DFT results

orthorhombic TaW3 (Immm), +2% biaxial strain in the (001) plane, other dimensions held
functional: HSE
computed band gap: 0.00 eV

trigonal CaMg2PAs (P3m1)
functional: rSCAN
computed band gap: 1.71 eV

monoclinic Ti2Mo (C2/m)
functional: DFT-LDA
computed band gap: 0.00 eV

tetragonal CdZn4O5 (I4/mmm), on the lattice of MgZn4O5
functional: HSE
computed band gap: 1.66 eV

monoclinic AlBN2 (Pm), -1.5% biaxial strain in the (100) plane
functional: HSE
computed band gap: 2.62 eV

monoclinic In2SbGaAlAs5 (Cm), +4.5% uniaxial strain along [001], other dimensions held
functional: HSE
computed band gap: 0.63 eV

trigonal TaSi3C4 (P3m1)
functional: HSE
computed band gap: 0.00 eV

trigonal AgAlSe2 (P3m1)
functional: TASK
computed band gap: 2.34 eV
experimental value: AgAlSe2 (I-42d): band gap = 2.5 eV

tetragonal CuInSb (P4/nmm), on the lattice of AuInSb
functional: HSE
computed band gap: 0.00 eV

Ag3Sn4 (R-3m)
functional: WC
computed band gap: 0.00 eV

TlMgBiBr6 (P312)
functional: r2SCAN0
computed band gap: 4.79 eV

rhombohedral FeCN2 (R-3m), on the lattice of MnCN2
functional: GGA-PBEsol
computed band gap: 0.00 eV

chalcopyrite ZnSiP2 (I-42d), -1% uniaxial strain along [110]
functional: HSE12s
computed band gap: 2.04 eV
experimental value: unstrained ZnSiP2 (I-42d): band gap = 2.07 eV (experimental pseudodirect gap quoted from Landolt-Börnstein)

cubic AgBaIrH6 (F-43m)
functional: PBEsol+D3(BJ)-ATM
computed band gap: 2.91 eV

rhombohedral ScAuTe2 (R-3m)
functional: r2SCANh
computed band gap: 1.08 eV

TeBr3 (Cm), at 2 GPa
functional: LC-ωPBE
computed band gap: 7.26 eV

Hf2GaAs3 (P-4m2)
functional: HSE
computed band gap: 0.00 eV

rhombohedral Ca2Ni3As (R-3m), on the lattice of Ca2Rh3As
functional: optB88-vdW
computed band gap: 0.00 eV

cubic Ca3PBr3 (Pm-3m), -1.5% uniaxial strain along [001]
functional: HSEsol
computed band gap: 2.45 eV

tetragonal LaScSe2 (P4/mmm)
functional: HSE
computed band gap: 0.00 eV

orthorhombic Ca2C3 (Pnnm)
functional: PBEsol+D3(BJ)
computed band gap: 1.45 eV

Ba3SrO4 (Cmmm)
functional: DSH
computed band gap: 4.81 eV

tetragonal LiCuIn2Te4 (I-4)
functional: DFT-LDA
computed band gap: 0.68 eV

hexagonal ZrIrGe (P-6m2)
functional: HISS+SOC
computed band gap: 0.00 eV
experimental value: ZrIrGe (Pnma): band gap = 0 eV (a metal, no gap)

monoclinic GaNbO4 (C2/m)
functional: WC
computed band gap: 3.61 eV

trigonal Sr2CdBr6 (P-31m), at 1.5 GPa
functional: RS-DDH
computed band gap: 5.38 eV

orthorhombic RbBeCl3 (Cmc21)
functional: r²SCAN
computed band gap: 6.05 eV

rhombohedral CdAl4As4S (R3m), -1% biaxial strain in the (10-10) plane
functional: r²SCAN
computed band gap: 1.86 eV

rhombohedral PbSnO3 (R-3)
functional: HLE17
computed band gap: 3.88 eV
experimental value: PbSnO3 (Fd-3m): band gap = 2.8 eV (powder, UV-vis diffuse reflectance)

rhombohedral SrHg2As2 (R-3m)
functional: optB88-vdW
computed band gap: 0.00 eV

hexagonal La2O (P63mc)
functional: GGA-PBEsol
computed band gap: 0.00 eV

monoclinic ScInAl2N4 (C2/m)
functional: HISS
computed band gap: 3.89 eV